Computed values

r2SCAN+D3(BJ) predicts that Ta2Sn2S7Se (P3m1) (at 2 GPa) has a lattice constant a of 3.506 Å, a lattice constant c of 23.08 Å, a density of 6.100 g/cm³, a mean distance to the nearest neighbour of 2.513 Å, a shortest distance from Ta to its first shell of neighbours of 2.478 Å and a longest distance from Ta to its first shell of neighbours of 2.597 Å.

In the lab, unstrained C4H5N3O2 (P1) shows a volume of 9.69 Å³/atom (105 K, diffraction). r2SCAN+D3(BJ) predicts that C4H5N3O2 (P1) (uniaxial strain ∥ [010]: +1%) has a volume of 9 Å³/atom.